Simulation summary

1. lithium metagermanate (Li2GeO3) [No. 36]: revPBE cell length a 9.805 Å, b-axis length 5.603 Å, c 4.987 Å [experiment: a = 9.634, b = 5.481, c = 4.843 Å (diffraction, on the paper's own axes)]
2. lithium trivanadate (LiV3O8) [No. 11]: DFT (PBEsol) atomic volume 11 Å³/atom [experiment: volume = 11.48 Å³/atom (diffraction)]